Simulation summary

HSE gives Se substituting for N in AgCNS (space group Pnnm) (25% Se) a calculated widest gap near the Fermi level of 1.242 eV, a calculated gap between filled and empty levels of 1.242 eV, a net spin moment of the cell of 1 μB and a largest spin moment on one atom of 0.381 μB. Measurements on AgCNS (C2/c) find a band gap of 3.4 eV (powder, nanostructure, diffuse reflectance).
AM05 gives Zn$_3$STe$_2$ (space group C222, no. 21) a calculated widest gap near the Fermi level of 0.429 eV and a calculated gap between filled and empty levels of 0.429 eV.